Calculated properties

Pb3S2Se in I4/mmm, #139 (ε_biax = -1% in the (001) plane) was studied in PET-OMat-S (machine-learned potential), where its volume per atom equals 27.6 Å³ per atom.
L12 Pt3Al was studied in r2SCAN, where its volume per atom equals 14.7 Å³ per atom.
anatase HfO2 in I4_1/amd, #141 (ε_biax = +0.5% in the (001) plane) was studied in MACE-MPA-0+D3(BJ) (machine-learned potential), where its volume per atom equals 14.1 Å³ per atom. In the lab, unstrained HfO2 (P21/c) shows a volume of 11.53 Å³/atom (diffraction).
Within PBE, cubic VC is found to have a volume per atom of 9.0 Å³ per atom. Experiment gives it a volume of 9.14 Å³/atom (diffraction).